DFT results

Formula  Symmetry  System  Theory  Remark  Result  experiment
α-cristobalite SiO₂  No. 92  +2% uniaxial strain along [001]  DFT-HSE06  -  lattice parameter along the a axis 5.079 Å; c-axis length 7.225 Å; density ρ 2.142 g/cm³; mean nearest-neighbor separation 1.609 Å; d_min(O–first shell) 1.609 Å; longest center-to-vertex distance in the O coordination polyhedron 1.609 Å  unstrained SiO2 (cristobalite, P41212): density 2.26 g/cm³ (X-ray density, phase in fly ash sintered at 1200 C, X-ray diffraction); unstrained SiO2 (low-cristobalite, P41212): a = 4.97, c = 6.94 Å
tetragonal WMoRu₂  No. 123  -  PBEsol+DMFT  -  largest local d moment surviving at long times in the paramagnet 0.145 Bohr magnetons; largest instantaneous d-shell moment m_inst 1.769 Bohr magnetons; m*/m_band 1.143  -
CdI2-type SiS₂  -  -  PET-OMAD-S+D3(BJ) (machine-learned potential)  -  volume 16.7 A^3/atom  SiS2 (I-42d): volume 21.34 Å³/atom (diffraction)
rutile VO₂  No. 136  -1% uniaxial strain along [110]  DFT-r2SCAN  without LO-TO splitting  highest-frequency Γ mode without LO–TO splitting 660 cm⁻¹  unstrained VO2 (low-temperature phase, P21/c): highest zone-centre phonon 710 cm⁻¹ (infrared-active, E perpendicular to a_m, infrared spectroscopy)
Hf3NbTa4Ge4  Amm2  -  DFT-HSE06  -  ΔE_f -0.63 eV atom⁻¹  -
hexagonal TiS  No. 189  -  DFT-PBEsol  without LO-TO splitting  highest-frequency Γ mode without LO–TO splitting 445 cm⁻¹  -
orthorhombic TiMo₂TaSi₄  No. 25  +3% uniaxial strain along [010]  DFT (LDA)  -  near-Fermi-level density of states (DOS, window half-width ≈ 0.2 eV) 0.455 states/eV per atom  -
rhombohedral B₄P₂AsSb  No. 160  at 6 GPa  DFT-r2SCAN  -  calculated E_gap 0.39 eV  -
orthorhombic MoTa₃  No. 71  at 8 GPa  DFT-PBEsol  -  minimum optical phonon frequency ω_min at the Γ point (imaginary modes negative) 135.6 cm⁻¹  -
trigonal RaSr₂Se₃  No. 164  -  rev-vdW-DF2  doubtful: it includes the strain energy of another functional's geometry  ΔE_f -2.06 eV atom⁻¹  -
Y2ZnSb4  P-4m2  -  WC  -  near-Fermi-level density of states (DOS, window half-width ≈ 0.2 eV) 0.337 states/eV per atom  -
Cd3ZnSTe3  R3m  +1.5% biaxial strain in the (11-20) plane  DFT-PBEsol  -  volume 30.6 A^3/atom  -
rhombohedral In₅PSb₄  No. 160  -1.5% biaxial strain in the (0001) plane  BLYP  -  volume 36.3 A^3/atom  -
trigonal Nb₃Co₂Cu  No. 164  -  DFT-PBEsol  -  elastic stiffness coefficient c33 330.5 GPa; elastic stiffness coefficient c44 29.20 GPa; polycrystalline Poisson's ratio ν (Hill average) 0.375; polycrystalline longitudinal sound velocity 5.477 km s⁻¹; polycrystalline shear wave velocity 2.446 km s⁻¹; Debye temperature derived from elastic moduli 341.3 K  -
ThOHF  R-3m  -  r2SCAN+D4  -  volume 12.9 A^3/atom  -
RbKS5  Cm  at 1.5 GPa  r2SCAN+SOC  -  calculated E_gap 1.67 eV  -